Computed values

| Compound | Space group | Case | Method | Average volume per atom [Å^3/atom] | measured |
|---|---|---|---|---|---|
| Sr3Ru2O7 | I4/mmm | +1% biaxial strain in the (110) plane | r²SCAN | 13.3 | unstrained Sr3Ru2O7 (I4/mmm): volume 12.96 Å³/atom (diffraction) |